DFT results

We ran r²SCAN, for the best-conducting or the mean polarisation on Cr<sub>5</sub>Se<sub>6</sub>S<sub>2</sub> [P-3m1] (remark: above a zero of ε1 at 0.73 eV that is too damped to count) and found that its E<sub>pl</sub> of the lowest plasmon mode (best-conducting or average polarization) is 20.38 eV. When strontium samarium oxide (SrSm<sub>2</sub>O<sub>4</sub>) [Fd-3m] is calculated with DFT-r2SCAN, the lattice contribution to the thermal conductivity along a at 300 K (Boltzmann transport, r2SCAN functional) is 11.65 W/m-K, the b-axis lattice thermal conductivity at 300 K from the Boltzmann transport equation with r2SCAN is 11.65 W/m-K, the c-axis κ<sub>lat</sub> at 300 K from first-principles Boltzmann transport (r²SCAN) is 11.65 W/m-K, the cutoff MFP giving half of the total lattice thermal conductivity at 300 K by the BTE with the r2SCAN meta-GGA is 136.2 nm, the average lattice thermal conductivity κ<sub>L</sub> at 300 K without isotope scattering (Boltzmann transport equation, r2SCAN) is 11.87 W/m-K and the Γ<sub>4ph</sub>/Γ<sub>total</sub> of heat-carrying phonons at 300 K (r2SCAN, BTE) is 4.0 %. We ran r²SCAN+rVV10 on AgIn<sub>3</sub>As<sub>2</sub>Se<sub>2</sub> [P-4m2] and found that its total magnetic moment per atom is 0.00 μ_B/atom. We ran DFT-r2SCAN on Mn4Fe3Al [Fmmm] and found that its calculated density is 6.85 g/cc, its ΔE vs. competing phases is 110 meV atom⁻¹, its cohesive energy is 3.80 eV per atom and its N(E<sub>F</sub>) is 0.60 per eV per atom. We ran DFT-HSE06 on the gadolinium yttrium oxide Gd<sub>5</sub>Y<sub>3</sub>O<sub>12</sub> [C2] and found that its calculated direct band gap is 5.35 eV and its calculated band gap in the presence of spin-orbit coupling is 5.30 eV. When Cu7Ag [Fm-3m] is calculated with DFT-r2SCAN, the shear modulus G is 45 GPa and the Young's modulus (Y) is 122 GPa. We ran first-order quasi-harmonic phonons in HSE06 (with r²SCAN's k-mesh correction) on CuInTe2 [I-42d] and found that its HSE06 equilibrium volume at 300 K with phonon contributions is 30.90 Å³/atom and its fraction of the positive contribution to thermal expansion canceled by modes with negative Grüneisen parameters at 300 K (HSE06) is 12 %. Measurements on it find a volume of 29.33 Å³/atom (diffraction). We ran DFT-HSE06 on YAgTe2 [P-421m] and found that its calculated direct band gap is 1.48 eV.